Calculated properties

Compound, Space group, Case, experiment, Functional, Remark, Highest-frequency Γ mode without LO–TO splitting [cm-1]
La2SbTe, P4/mmm, -, -, DFT (LDA), without LO-TO splitting, 158
Mg2Cd2ZnTe5, R3m, +3.38% shear deformation between [0001] and [1-100], -, DFT-r2SCAN, without LO-TO splitting, 279
Cs4BeAs2, R-3m, using the Cs4BeP2 cell parameters, -, DFT-HSE06, without LO-TO splitting, 805
InSn, P4/mmm, under uniaxial strain of +1% in the [100] direction, -, DFT-HSE06, "doubtful: the k-mesh, or the interpolation on it, may be too coarse; without LO-TO splitting", 78
YRhC2, Amm2, under uniaxial strain of +1% in the [010] direction, -, DFT-PBEsol, without LO-TO splitting, 1393
WNbMo4, P-3m1, -, -, PET-OMat-S (machine-learned potential), without LO-TO splitting, 244
MgNi3S4, P-43m, +3% shear strain between [001] and [110], -, DFT-r2SCAN, without LO-TO splitting, 467
MgNb2Rh3, P4/mmm, -, -, DFT-r2SCAN, without LO-TO splitting, 296
BiSI, C2/m, -, "BiSI (orthorhombic paraelectric, Pnma): highest zone-centre phonon 285 cm⁻¹ (film, Raman)", HSE06+D3(BJ), without LO-TO splitting, 294
CoNiCuSn2, P3m1, -, -, PET-OMat-S (machine-learned potential), without LO-TO splitting, 256
Mo2TiSi3, Amm2, +1.5% uniaxial strain along [010], -, MACE-MPA-0 (machine-learned potential), without LO-TO splitting, 356
RePt2, Cmcm, -, -, DFT-PBEsol, without LO-TO splitting, 194
CdSe, P42/mnm, -, -, r2SCAN+D3(BJ)-ATM, without LO-TO splitting, 196
orthorhombic GeS, -, under uniaxial strain of -0.8% in the [001] direction, -, rVV10, without LO-TO splitting, 307
Sc2GeS4, R-3m, on the lattice of Sc2GeSe4, -, r2SCAN+D3(BJ), without LO-TO splitting, 346
NaBiSe2, R-3m, -, -, DFT-r2SCAN, without LO-TO splitting, 169
BaZnGe, P63/mmc, on the lattice of CaZnGe, -, DFT-HSE06, without LO-TO splitting, 249
Sn5C3, I-42m, -, -, DFT-PBEsol, without LO-TO splitting, 542
InAl6Sb7, R3m, -, -, PET-OMat-S+D3(BJ) (machine-learned potential), without LO-TO splitting, 329
Ca6PtO8, Fm-3m, -, -, PET-OMat-S (machine-learned potential), without LO-TO splitting, 500
Sr2GaAuN, P4/mmm, -, -, PET-OMat-S (machine-learned potential), without LO-TO splitting, 374
ZrRuRhGa, F-43m, -, -, HISS, without LO-TO splitting, 237
LaYBi2, R-3m, "biaxial ε∥ = +0.5%, (10-10) plane", -, MACE-MPA-0 (machine-learned potential), without LO-TO splitting, 153
CaSb2ZrO6, R3, -, -, DFT-r2SCAN, doubtful; without LO-TO splitting, 728